{"compound": "cubic GdFe2", "space_group": "F-43m", "experiment": "GdFe2 (C15 Laves phase, Fd-3m): saturation moment per atom = 1.18 μB", "method": "LDA", "remark": "doubtful", "magnetic moment [μB per atom]": 3.3}
{"compound": "orthorhombic SrV6O16", "space_group": "Amm2", "method": "PBE+U", "magnetic moment [μB per atom]": 0.0}
{"compound": "Co", "space_group": "Fm-3m", "system": "spins ferromagnetic", "experiment": "Co (fcc, Fm-3m): saturation moment per atom = 1.75 μB (0 K)", "method": "PW91", "magnetic moment [μB per atom]": 1.6}
{"compound": "trigonal Lu2MnGeTe5", "space_group": "P3m1", "method": "LDA", "magnetic moment [μB per atom]": 0.5}
{"compound": "cubic Sr2ScReO6", "space_group": "Fm-3m", "system": "+2.25% biaxial strain in the (001) plane", "method": "optB86b-vdW", "remark": "doubtful", "magnetic moment [μB per atom]": 0.1}
{"compound": "BaSrRu2O6", "space_group": "Imm2", "system": "+1.5% uniaxial strain along [010]", "method": "AM05", "magnetic moment [μB per atom]": 0.2}
{"compound": "orthorhombic VOCl", "space_group": "Pmmn", "system": "-2.4% biaxial strain in the (001) plane", "method": "r2SCAN+D3(BJ)", "magnetic moment [μB per atom]": 0.7}
{"compound": "trigonal SrTlVF6", "space_group": "P-31c", "method": "PBE+U", "magnetic moment [μB per atom]": 0.2}
{"compound": "L12 MnPt3", "space_group": "Pm-3m", "experiment": "saturation moment per atom = 1.01 μB", "method": "GGA-PBEsol", "magnetic moment [μB per atom]": 1.0}
{"compound": "monoclinic CrSnO4", "space_group": "P21/c", "method": "r²SCAN", "magnetic moment [μB per atom]": 0.0}
{"compound": "CaMn2Sb2", "space_group": "P-3m1", "system": "-1.6% biaxial strain in the (0001) plane", "method": "GGA-PBEsol", "magnetic moment [μB per atom]": 0.0}
{"compound": "NiPO3", "system": "freestanding sheet, on the lattice of TiPO3", "method": "r²SCAN", "magnetic moment [μB per atom]": 0.4}
{"compound": "tetragonal K2Mn4O9", "space_group": "P42/m", "method": "r²SCAN", "magnetic moment [μB per atom]": 0.8}
{"compound": "trigonal ordered ReS0.25Te1.75", "space_group": "P3m1", "method": "rev-vdW-DF2", "remark": "doubtful", "magnetic moment [μB per atom]": 0.2}
{"compound": "monoclinic La4PdNiO8", "space_group": "C2/m", "system": "at 4.5 GPa", "method": "HSE", "remark": "not the ground state", "magnetic moment [μB per atom]": 0.1}
{"compound": "TiVSe2Te2", "system": "freestanding sheet, +2% biaxial strain in its plane", "method": "PW91", "magnetic moment [μB per atom]": 0.2}
{"compound": "cubic perovskite BaRuO3", "space_group": "Pm-3m", "experiment": "saturation moment per atom = 0.16 μB (3C cubic perovskite)", "method": "HSEsol", "magnetic moment [μB per atom]": 0.4}
{"compound": "La5Os3FeO16", "space_group": "P-1", "method": "PBE+U", "magnetic moment [μB per atom]": 0.0}
{"compound": "tetragonal MnCo2Al", "space_group": "I4/mmm", "experiment": "MnCo2Al (Fm-3m): saturation moment per atom = 1.018 μB", "method": "GGA-PBEsol", "remark": "doubtful", "magnetic moment [μB per atom]": 0.0}
{"compound": "cubic perovskite KCrF3", "system": "at 6 GPa", "method": "GGA-PBEsol", "magnetic moment [μB per atom]": 0.8}
{"compound": "hexagonal FeAs", "space_group": "P63/mmc", "method": "GGA-PBE", "remark": "not the ground state", "magnetic moment [μB per atom]": 0.5}
{"compound": "monoclinic Hf2TiVO8", "space_group": "P2", "method": "r²SCAN", "magnetic moment [μB per atom]": 0.1}
{"compound": "trigonal Pr2O2Se", "space_group": "P-3m1", "method": "GGA-PBEsol", "magnetic moment [μB per atom]": 0.8}
{"compound": "rhombohedral NaDyS2", "space_group": "R-3m", "method": "LDA", "magnetic moment [μB per atom]": 1.2}
{"compound": "Cr4OS3Cl4", "space_group": "Pmm2", "system": "on the lattice of Cr4OS3Br4", "method": "LDA", "magnetic moment [μB per atom]": 1.0}
{"compound": "rhombohedral CoAg2Cu", "space_group": "R3m", "system": "-3% uniaxial strain along [0001]", "method": "GGA-PBE", "magnetic moment [μB per atom]": 0.4}
{"compound": "hexagonal Ca4Ni3F14", "space_group": "P-62m", "method": "PBE+U", "magnetic moment [μB per atom]": 0.1}
{"compound": "TiVO4", "space_group": "Cmmm", "system": "+1% uniaxial strain along [001]", "method": "GGA-PBEsol", "magnetic moment [μB per atom]": 0.2}
{"compound": "hexagonal MoVTe4", "space_group": "P-6m2", "system": "-0.75% biaxial strain in the (0001) plane", "method": "GGA-PBEsol", "magnetic moment [μB per atom]": 0.1}
{"compound": "orthorhombic LaLuNi2O6", "space_group": "Imm2", "system": "spins ferromagnetic", "method": "SCAN", "magnetic moment [μB per atom]": 0.2}
{"compound": "trigonal AgCdVF6", "space_group": "P-31c", "method": "PBE+U", "magnetic moment [μB per atom]": 0.2}
{"compound": "cubic AlMn", "space_group": "Pm-3m", "method": "GGA-PBEsol", "remark": "not the ground state", "magnetic moment [μB per atom]": 0.0}